Calculated properties

Crystal & Space group & Case & experiment & Method & Remark & Result \\
\hline
HfMo2S8W & P-6m2 & - & - & LDA (VWN) & - & density of states within about 0.4 eV of the Fermi energy 0.109 states/eV per atom \\
Bi4Sc7Zr & I-42m & - & - & GGA-PBEsol & - & density of states within about 0.4 eV of the Fermi energy 0.891 states/eV per atom; GH 35.56 GPa; Young's modulus E in the Hill approximation 91.93 GPa; C11 138.8 GPa; C12 27.29 GPa; C13 44.80 GPa \\
BaMnSbSn & Cmcm & - & - & LDA & - & density of states within about 0.4 eV of the Fermi energy 0.766 states/eV per atom; DOS spin polarization near EF -33.06 %; largest atomic spin magnetic moment 3.441 μ_B \\
La5Nb2O12 & C2/m & - & - & BEEF-vdW & doubtful: a missing or small moment may come from starting with too little spin, or none & density of states within about 0.4 eV of the Fermi energy 0.116 states/eV per atom \\
hexagonal close-packed Ti & - & - & - & rev-vdW-DF2 & - & density of states within about 0.4 eV of the Fermi energy 1.287 states/eV per atom \\
CuNiO2 & Pmmm & - & - & optB88-vdW & - & density of states within about 0.4 eV of the Fermi energy 0.419 states/eV per atom; largest atomic spin magnetic moment 1.304 μ_B \\
ReTiMo2Te8 & Pmm2 & - & - & HSE & doubtful: the cells may be in different spin or electronic states, so their differences needn't come from the stated change & density of states within about 0.4 eV of the Fermi energy 0.256 states/eV per atom; DOS spin polarization near EF 10.54 %; largest atomic spin magnetic moment 0.642 μ_B \\
Cu3HfS4 & P-43m & - & - & HSEsol & - & density of states within about 0.4 eV of the Fermi energy 0.655 states/eV per atom \\
ordered Pb2HgS1.5Se1.5 & C2/m & - & - & r²SCAN-L & - & density of states within about 0.4 eV of the Fermi energy 0.110 states/eV per atom \\
CaF2-type Al2Pt & - & - & - & LAK & doubtful & density of states within about 0.4 eV of the Fermi energy 0.331 states/eV per atom \\
spinel MgO4V2 & - & uniaxial [001] strain of +1.6%, laterally clamped & MgO4V2 (Fd-3m): ordered moment = 0.47 μB (for V, the component along c, at a low temperature, by neutron diffraction, on a single crystal) & GGA-PBEsol & not the ground state & density of states within about 0.4 eV of the Fermi energy 0.648 states/eV per atom; DOS spin polarization near EF 76.41 %; largest atomic spin magnetic moment 1.536 μ_B; elastic strain energy 1.853 meV per atom; uniaxial stress (tension positive) 3.386 GPa \\
BiH2Sr2 & I4/mmm & - & - & HISS & - & density of states within about 0.4 eV of the Fermi energy 0.129 states/eV per atom \\
ordered SrNi2Si1.5Ge0.5 & Amm2 & - & - & GGA-PBEsol & - & density of states within about 0.4 eV of the Fermi energy 0.629 states/eV per atom; highest Gamma-point phonon wavenumber of the calculated cell 352.4 1/cm; mixing energy relative to SrNi2Si2 and SrNi2Ge2 in the I4/mmm structure -1.336 meV per atom \\
BaCuGe3 & Fmm2 & - & - & MS2 & - & density of states within about 0.4 eV of the Fermi energy 0.255 states/eV per atom \\
Fe2Re2ScTi & Imm2 & - & - & SOGGA & - & density of states within about 0.4 eV of the Fermi energy 1.043 states/eV per atom; DOS spin polarization near EF -1.64 %; largest atomic spin magnetic moment 1.394 μ_B \\
CoMnSi2Tb & I-4m2 & - & - & GGA-PBEsol & - & density of states within about 0.4 eV of the Fermi energy 1.811 states/eV per atom; DOS spin polarization near EF -72.76 %; highest Gamma-point phonon wavenumber of the calculated cell 425.9 1/cm; largest atomic spin magnetic moment 5.954 μ_B; mixing energy relative to TbMn2Si2 and TbCo2Si2 in the I4/mmm structure 28.54 meV per atom \\